First-principles data

At the DFT (PBEsol) level, CsNdS2 (P63/mmc, No. 194) (+1.5% equibiaxial strain in (0001)) shows an a-axis lattice constant of 4.222 Å, a c of 15.64 Å, a ρ of 4.695 g/cm³, an average distance from each atom to its closest neighbor of 2.989 Å, a minimum first-shell distance around S of 2.826 Å and a longest S–neighbour distance in the first coordination sphere of 2.826 Å. Experimentally, unstrained CsNdS2 (P63/mmc) has a = 4.205 Å.